DFT results

PdAl₂ (Fm3̄m), at 16 GPa / r²SCAN+D3(BJ)-ATM / density of states within about 0.2 eV of the Fermi level 0.342 states/eV per atom / mean Fermi velocity 11.43 10⁵ m/s
Ti2S (P63/mmc) / mBEEF / volume 15.9 Å³ per atom; vs experimental value: Ti2S (Pnnm): volume 14.72 Å³/atom (diffraction)
Mo₂Zn₂C (P6₃/mmc) / r²SCAN / volume 14.5 Å³ per atom
La₂LuSn₂ (Immm) / SevenNet-l3i5 (machine-learned potential) (remark: without LO-TO splitting) / highest zone-center phonon 135 cm⁻¹